Calculations on HfSiC2 (space group P3m1) with rev-vdW-DF2 (remark: doubtful: it includes the strain energy of another functional's geometry) yield an enthalpy of formation of -0.2 eV/atom.

Calculations on BaMgGe (space group P4/nmm) with DFT-LDA yield a D(E) averaged from about 0.2 eV below to about 0.2 eV above EF of 0.121 states/eV per atom.

Calculations on Zr3SiO8 (space group Immm) with GGA-PBEsol yield an average electron effective mass of 1.14 m0.

Calculations on MgCu2O3 (space group P3m1) (at 16 GPa) with GGA-PBE yield a cell volume per atom of 11 Å3/atom. Experiment gives MgCu2O3 (Pmmn) at ambient pressure a volume of 9.94 Å³/atom (diffraction).

Calculations on PdNi7Ge4Si4 (space group Pm) (+0.8% uniaxial strain along [001]) with PET-MAD-S 1.6 (machine-learned potential) yield an energy difference ΔE with respect to the unstrained lattice of 0.336 meV atom⁻¹ and a longitudinal stress in uniaxial tension (+) or compression (−) of 0.992 GPa.

With GGA-PBEsol, we obtain for barium monosilicide (space group Cmcm) (at 1.5 GPa) a D(E) averaged from about 0.2 eV below to about 0.2 eV above EF of 0.332 states/eV per atom.

With GFN1-xTB (tight binding), we obtain for a nanosheet of Nb3S4Se2 a D(E) averaged from about 0.2 eV below to about 0.2 eV above EF of 1.514 states/eV per atom.

Calculations on Sn5C3 (space group P-43m) with GGA-PBEsol yield an enthalpy of formation of 0.9 eV/atom.